formula & symmetry & case & theory & remark & result & experimental value \\
\hline
NaSnP & Cmc2$_1$, #36 & Ge on the P site, (10$\bar{1}$0) biaxial strain ε$_∥$ = +1% (ordered-cell indexing), 1 of 8 sublattice sites & HSE03 & doubtful & total spin magnetic moment of the cell 0.992 μB & - \\
Pt$_2$Ni$_3$ & C2/m, #12 & - & PET-OMat-S (machine-learned potential) & - & mean atomic volume 12.9 Å3/atom & - \\
ZrSiO4 & F-43m & (110) surface, 11.7 Å film & GGA-PBE & - & calculated band gap 1.09 eV & bulk ZrSiO4 (phase not stated): band gap 6.5 eV (approximate) \\
CoPdNi & I4mm & (100) surface, 3.9 Å film & GGA-PBE & - & density of states within about 0.2 eV of the Fermi energy 1.359 states/eV per atom; near-E$_F$ spin polarization -70.86 %; highest spin moment of any atom 1.986 μB & - \\
WMo3TeS4Se3 & Pm & - & LAK & doubtful & average electron effective mass 0.65 mₑ & - \\
rutile HfO$_2$(100) slab & - & 9.7 Å thick layer & HSE06@PBE & - & calculated band gap 6.05 eV & bulk HfO2 (phase not stated): band gap 5.55 eV \\
Cd$_2$SnO$_4$ & Pbam, #55 & - & GGA-PBEsol & - & cell parameter a 5.578 Å; b-axis length 9.919 Å; c 3.199 Å; mass per unit volume 7.646 g/cm3; mean nearest-neighbour distance 2.132 Å; shortest interatomic contact 2.059 Å & a = 5.546, b = 9.888, c = 3.193 Å (diffraction, on the paper's own axes) \\
CsSbO$_3$ & Pm$\bar{3}$m, #221 & Sn on the Sb site, substituted fraction x = 1/8 & r²SCAN & - & calculated ε(lowest unoccupied) − ε(highest occupied) 0.000 eV & - \\
2H delafossite AgAlO$_2$ & - & - & TPSS & - & calculated largest eigenvalue gap in the neighborhood of the Fermi level 1.644 eV; calculated ε(lowest unoccupied) − ε(highest occupied) 1.644 eV & AgAlO2 (β, cristobalite type): band gap 2.95 eV \\
BAs & P6$_3$/mmc, #194 & two-dimensional crystal, 5 monolayers & r²SCAN & - & ionization potential (IP) 5.18 eV & - \\
In$_2$SbAs(100) slab & P$\bar{4}$m2, #115 & 15.9 Å thick layer & optB88-vdW & doubtful: it includes the strain energy of another functional's geometry & surface energy γ 0.52 J m-2 & - \\
FeSb$_2$(010) slab & Pnnm, #58 & 9.8 Å thick layer & GGA-PBE & - & surface energy γ 0.89 J m-2 & - \\
Ta2NbGe6 & C222 & (001) surface, 13.6 Å film & r²SCAN & - & work function φ 4.46 eV & - \\
Pb$_2$SSe & R$\bar{3}$m, #166 & - & GGA-PBEsol & doubtful: it includes the strain energy of another functional's geometry & formation energy -0.54 eV atom⁻¹ & - \\
HgGa$_2$Se$_4$ & C2, #5 & - & PET-OMat-S (machine-learned potential) & - & mean atomic volume 27.2 Å3/atom & - \\
Al$_4$In$_2$Ga$_2$Te$_3$Se$_5$ & Pm, #6 & - & PBE+D3(BJ) & - & average electron effective mass 0.17 mₑ & - \\